Crystal & Symmetry & System & Method & Result & experimental value \\
\hline
cubic Co16Ti6Ge7 & Fm-3m & - & DFT (PBE) & cell parameter a 11.31 Å & - \\
hcp La & P63/mmc & (0001) biaxial strain, ε = -0.8% & DFT (PBEsol) & cell parameter a 3.637 Å; unit-cell parameter c 5.964 Å; volumetric mass density 6.752 g/cm³; average distance from each atom to its closest neighbor 3.637 Å; d_min(La–first shell) 3.637 Å; largest La–ligand distance in the first coordination shell 3.647 Å & unstrained La (hcp, P63/mmc): density = 6.17 g/cm³ \\
cubic ErK3I6 & Fm-3m & - & DFT (PBE) & cell parameter a 12.72 Å; volumetric mass density 3.374 g/cm³; average distance from each atom to its closest neighbor 3.345 Å & - \\
WMo3S6Se2 & Cm & at 6 GPa & r2SCAN+D3(BJ) & cell parameter a 24.29 Å; b lattice parameter 3.153 Å; unit-cell parameter c 5.457 Å; volumetric mass density 6.694 g/cm³; average distance from each atom to its closest neighbor 2.401 Å; d_min(Se–first shell) 2.498 Å & - \\
tetragonal ordered Al0.5Ga0.5As & P-4m2 & (001) biaxial strain, ε = -1.6% & DFT (PBEsol) & cell parameter a 3.951 Å; unit-cell parameter c 17.23 Å; volumetric mass density 4.566 g/cm³; average distance from each atom to its closest neighbor 2.442 Å; d_min(Ga–first shell) 2.438 Å; largest Ga–ligand distance in the first coordination shell 2.441 Å & - \\
orthorhombic WTiO5 & Pmn21 & (010) biaxial strain, ε = +0.5% & DFT (PBEsol) & cell parameter a 3.793 Å; b lattice parameter 3.844 Å; unit-cell parameter c 12.57 Å; volumetric mass density 5.645 g/cm³; average distance from each atom to its closest neighbor 1.806 Å; d_min(W–first shell) 1.764 Å & - \\
LaYO3 & P3m1 & - & DFT (PBEsol) & cell parameter a 3.779 Å; unit-cell parameter c 5.912 Å; volumetric mass density 6.263 g/cm³; average distance from each atom to its closest neighbor 2.308 Å & - \\
orthorhombic SnSi3C2Ge2 & Pmm2 & (001) biaxial strain, ε = +0.8% & r2SCAN meta-GGA & cell parameter a 3.420 Å; b lattice parameter 3.682 Å; unit-cell parameter c 10.53 Å; volumetric mass density 4.663 g/cm³; average distance from each atom to its closest neighbor 2.129 Å; d_min(Si–first shell) 1.961 Å & - \\
hexagonal BN & - & - & r2SCAN+rVV10 & cell parameter a 2.501 Å; unit-cell parameter c 6.532 Å; volumetric mass density 2.329 g/cm³; average distance from each atom to its closest neighbor 1.444 Å; d_min(N–first shell) 1.444 Å; largest N–ligand distance in the first coordination shell 1.444 Å & a = 2.504, c = 6.66 Å (h-BN, 298 K, X-ray structural analysis), density = 2.2 g/cm³ (hexagonal) \\
MgPb2S2Se & Immm & -2.4% biaxial strain in the (001) plane & DFT (PBE) & cell parameter a 3.973 Å; b lattice parameter 5.747 Å; unit-cell parameter c 12.72 Å; volumetric mass density 6.653 g/cm³; average distance from each atom to its closest neighbor 2.781 Å; d_min(Mg–first shell) 2.668 Å & - \\
SnPbI4 & - & sheet & DFT (PBE) & cell parameter a 4.619 Å; b lattice parameter 8.001 Å; average distance from each atom to its closest neighbor 3.233 Å; separation of the outermost nuclei along the surface normal 3.729 Å & - \\
rhombohedral NiCoMo2Si2 & R-3m & - & DFT (PBEsol) & cell parameter a 3.975 Å; unit-cell parameter c 18.70 Å; volumetric mass density 7.120 g/cm³; average distance from each atom to its closest neighbor 2.373 Å; d_min(Co–first shell) 2.379 Å; largest Co–ligand distance in the first coordination shell 2.414 Å & - \\
monoclinic AlInNSb & Pm & (001) biaxial strain, ε = +0.8% & PBE+D3(BJ) & cell parameter a 5.741 Å; b lattice parameter 3.233 Å; unit-cell parameter c 8.612 Å; volumetric mass density 5.771 g/cm³; average distance from each atom to its closest neighbor 2.203 Å; d_min(N–first shell) 1.877 Å & - \\
orthorhombic Fe4Sm11Mg9 & Cmmm & - & DFT (PBE) & cell parameter a 14.68 Å; b lattice parameter 22.19 Å; unit-cell parameter c 3.783 Å & - \\
baddeleyite-type TiO2 & P21/c & (100) biaxial strain, ε = +1% & DFT (PBEsol) & cell parameter a 4.757 Å; b lattice parameter 4.915 Å; unit-cell parameter c 5.054 Å; volumetric mass density 4.559 g/cm³; average distance from each atom to its closest neighbor 1.916 Å; d_min(Ti–first shell) 1.875 Å & unstrained TiO2 (akaogiite, P21/c): density = 4.72 g/cm³ \\
tetragonal ZrPbO2Se & P4mm & - & DFT (PBE) & cell parameter a 4.035 Å; unit-cell parameter c 6.159 Å; volumetric mass density 6.780 g/cm³; average distance from each atom to its closest neighbor 2.305 Å; d_min(Se–first shell) 2.607 Å; largest Se–ligand distance in the first coordination shell 2.607 Å & - \\
trigonal ordered Ge0.375Si0.625 & P3m1 & (0001) biaxial strain, ε = -1.5% & DFT (PBEsol) & cell parameter a 3.835 Å; unit-cell parameter c 12.91 Å; volumetric mass density 3.617 g/cm³; average distance from each atom to its closest neighbor 2.361 Å; d_min(Ge–first shell) 2.369 Å; largest Ge–ligand distance in the first coordination shell 2.458 Å & - \\
hexagonal Co12Sc2P7 & P-6 & - & DFT (PBE) & cell parameter a 8.921 Å; unit-cell parameter c 3.517 Å & a = 8.973, c = 3.531 Å (X-ray diffraction) \\
AsSI & Pnma & -1% biaxial strain in the (001) plane & r2SCAN+D3(BJ) & cell parameter a 8.422 Å; b lattice parameter 3.820 Å; unit-cell parameter c 10.11 Å; volumetric mass density 4.778 g/cm³; average distance from each atom to its closest neighbor 2.486 Å; d_min(As–first shell) 2.266 Å & - \\
wurtzite Si0.5Ge0.5 & - & -1.2% [11-20] uniaxial strain & DFT (PBEsol) & cell parameter a 3.910 Å; unit-cell parameter c 6.472 Å; volumetric mass density 3.933 g/cm³; average distance from each atom to its closest neighbor 2.391 Å; d_min(Si–first shell) 2.391 Å; largest Si–ligand distance in the first coordination shell 2.416 Å & - \\
SnGe3O8 & C2/m & -0.5% biaxial strain in the (001) plane & DFT (PBE) & cell parameter a 9.055 Å; b lattice parameter 5.973 Å; unit-cell parameter c 4.610 Å; volumetric mass density 6.188 g/cm³; average distance from each atom to its closest neighbor 1.919 Å; d_min(O–first shell) 1.892 Å & - \\
tetragonal Co9PrSi4 & I4/mcm & - & DFT (PBE) & cell parameter a 7.745 Å; unit-cell parameter c 11.48 Å & a = 7.789, c = 11.513 Å (tetragonal derivative of NaZn13 type, x-ray diffraction) \\
orthorhombic ordered Si0.125Ge0.875 & Amm2 & -1% [010] uniaxial strain & DFT (PBE) & cell parameter a 4.057 Å; b lattice parameter 8.028 Å; unit-cell parameter c 11.47 Å; volumetric mass density 4.769 g/cm³; average distance from each atom to its closest neighbor 2.458 Å; d_min(Ge–first shell) 2.439 Å & - \\
monoclinic PtWSe2Te2 & P2/m & - & rev-vdW-DF2 & cell parameter a 5.874 Å; b lattice parameter 3.567 Å; unit-cell parameter c 6.945 Å; volumetric mass density 9.041 g/cm³; average distance from each atom to its closest neighbor 2.613 Å; interaxial angle β in the conventional cell 90.67 deg & - \\